Calculated properties

Pd4Au3Zn (space group I4/mmm), (114) facet by r2SCAN (remark: on (114), next to Pd) → barrier to splitting adsorbed H2S in r2SCAN 0.17 eV, energy of H2S's fragments side by side in r2SCAN -1.35 eV
Ga2Se5 (space group C2/m) by a fit to the RPA's screening (on r2SCAN's bands) → inverse range of the screening 1.19 Å⁻¹
rock salt SrTe by r2SCAN → density 4.74 g/cm³, energy above competing phases -338 meV/atom, cohesive energy 4.07 eV/atom [lab value: density 4.83 g/cm³ (rock-salt), cohesive energy 165 kcal/mol]
Y3SnC (space group Pm-3m) by r2SCAN+rVV10 → magnetic moment 0.00 μB/atom
GeIr2O6 (space group C2/m) by r2SCAN+rVV10 → largest atomic moment 0.47 μB, magnetisation 0.00 T, lead of parallel spins over the best other order -11 meV per magnetic atom
InNbO4 (space group P2/c) by r2SCAN+rVV10 → bulk modulus 185 GPa [lab value: bulk modulus 179 GPa (wolframite)]
ScSbSe3 (space group R3m), (0001) facet by r2SCAN+rVV10 (remark: may be polar) → surface energy 0.24 J/m2
Mg2Zn7 (space group R-3m), (11-23) facet by r2SCAN (remark: perhaps lowered by a distortion) → surface energy 0.93 J/m2
Er3CuAl3Si2 (space group P-62m), (21-31) facet by r2SCAN → surface energy 1.42 J/m2
Y5Bi3 (space group P6_3/mcm) by r2SCAN+rVV10 → mean energy of a set of vacancies 1.03 eV
LiZr5Te10 (space group P-1) by r2SCAN+rVV10 → formation energy -1.09 eV/atom
HfTa3Si2 (space group Fmm2), compare: mixture by PBEsol against the same mixture relaxed again → energy in PBEsol above the mixture of its competing phases 28 meV per atom
LaRhIn5 (space group P4/mmm), (112) facet by RPBE → adsorption energy of whole N2 in RPBE -0.19 eV
ZnInGaO4 (space group Imma), (001) facet by r2SCAN → surface energy 1.13 J/m2
ordered BeSnAs1.5P0.5 (space group C2), molybdenum incorporated on the tin sublattice by the study of a defect in HSE06 (with r2SCAN's lattice and size correction) → defect's acceptor level by HSE06, above the valence-band top 1.08 eV, defect's deepest level by HSE06, from the nearer band edge 0.29 eV
GeSeS (space group P2_1/c) by r2SCAN → electronic permittivity by r2SCAN 5.59
Zr2NiGe (space group P2_1/m), (10-1) facet, no spin by r2SCAN → work function 4.06 eV
UCo2Si2 (space group I4/mmm) by r2SCAN → formation energy -0.62 eV/atom
Au2Sn3 (space group P6_3/mmc) by r2SCAN+rVV10 → density 10.41 g/cm³, energy above competing phases 32 meV/atom, cohesive energy 3.70 eV/atom, states at Fermi level 0.39 per eV per atom
NiIn2 (space group I4/mmm), (112) facet by RPA, on RPBE's structures → adsorption energy of H in the RPA -0.43 eV, adsorption energy of CO in the RPA -1.32 eV, adsorption energy of H less that of CO in the RPA 0.90 eV
defect chalcopyrite ZnGa2Se4 (space group I-4), Mg on Ga's site by the study of a defect (r2SCAN+rVV10, along one configuration coordinate) → defect's Huang-Rhys factor 23.2, room-temperature width of the acceptor's emission band 0.37 eV
VMn2Al5 (space group I4/mmm) by r2SCAN → mean energy of a set of vacancies 1.17 eV
ordered SnSe0.75S0.25 (space group Pm), start: r²SCAN by G0W0 from r2SCAN → least direct gap by G0W0 from r2SCAN 1.74 eV, excess of the least direct gap over the band gap by G0W0 from r2SCAN 0.39 eV [lab value: SnSe0.75S0.25 (alloy, Pnma): band gap 0.94 eV (300 K)]
Sc2Sn3O9 (space group P6_3/mcm) by r2SCAN → formation energy -2.24 eV/atom